DFT results

crystal, symmetry, system, functional, remark, result, expt.
scheelite-type BaMoO4, I41/a, -, HSE06+BSE, -, lowest direct exciton binding energy 2.018 eV; spectral position of the lowest-energy bright exciton 3.813 eV; n at 589 nm including e–h interaction 1.955, -
CaAg2SiS4, I222, -, r2SCAN, -, formation energy -1.0 eV/atom, -
Ga3Al5P8, R3m, -, PBEsol, -, theoretical band gap 1.4 eV, -
wurtzite ZnO, -, "ε_[1-100] = -1%, uniaxial", optB88-vdW, -, atomic volume 12 A^3/atom, "unstrained ZnO (P63mc): volume 11.90 Å³/atom (293 K, diffraction)"
rhombohedral Cr₂GaC, R3m, -, HSE06, -, formation energy 0.4 eV/atom, -
hexagonal NaH, P6₃/mmc, -, LDA, -, atomic volume 13 A^3/atom, NaH (Fm-3m): volume 14.53 Å³/atom (diffraction)
SbNO, Cc, +1% biaxial strain in the (001) plane, r2SCAN, -, "wavenumber of the lowest-lying optical phonon at the Brillouin zone centre (negative if imaginary) 129.9 cm-1; one-third of the trace of the high-frequency dielectric tensor 3.886; n_avg (long-wavelength limit, mean over directions) 1.971", -
orthorhombic Mg₂CdSe₂Te, Cmc2₁, -, LDA, doubtful: the cell isn't fully relaxed, theoretical smallest valence-to-conduction band gap at the same k-point 1.646 eV, -
orthorhombic FeAl, Imma, pressure: 4 GPa, TPSS, "doubtful: the cells may differ in a second way, such as a distortion that only some of them made, so their differences needn't come from the stated change", density of states N(E) averaged over approximately E_F ± 0.2 eV 0.986 states/eV per atom; mean carrier speed at the Fermi energy 2.352 10⁵ m/s; spin polarisation of the electronic states near the Fermi level -30.10 %; maximum atom-resolved spin moment 1.725 Bohr magnetons, FeAl (Pm-3m) at ambient pressure: ordered moment 0 μB (for Fe)
TaPt5, Cmmm, at 4 GPa, r2SCAN, -, cell parameter a 3.914 Å; cell length b 11.78 Å; lattice parameter c 3.988 Å; ρ 20.88 g/cm3; average nearest-neighbor distance 2.728 Å; shortest Ta–neighbor distance in the first coordination shell 2.708 Å, -
trigonal MgCdZnSe₃, P3m1, -, PBEsol, -, atomic volume 25 A^3/atom, -
YCoSi2, Cmcm, on the lattice of LaCoSi2, HSE06, -, density of states N(E) averaged over approximately E_F ± 0.2 eV 0.352 states/eV per atom; spin polarisation of the electronic states near the Fermi level -18.03 %; maximum atom-resolved spin moment 1.379 Bohr magnetons, -
tetragonal Cu₂HgSiS₄, I-42m, -, PET-MAD-S 1.6 (machine-learned potential), without LO-TO splitting, highest optical phonon frequency at Γ 485 cm-1, -
tetragonal ordered AlAs₀.₅Sb₀.₅, P-4m2, "ε_[110] = -1%, uniaxial", r2SCAN, -, cell parameter a 4.178 Å; lattice parameter c 5.955 Å; ρ 4.004 g/cm3; average nearest-neighbor distance 2.534 Å; shortest As–neighbor distance in the first coordination shell 2.500 Å; maximum distance from As to its first-shell neighbors 2.500 Å, -
tetragonal Na₂MgSiTe₄, I-4, -, rMGGAC, -, electron effective mass 0.58 m0, -
monoclinic Zn₃CdSSeTe₂, Cm, -, PBEsol, -, atomic volume 26 A^3/atom, -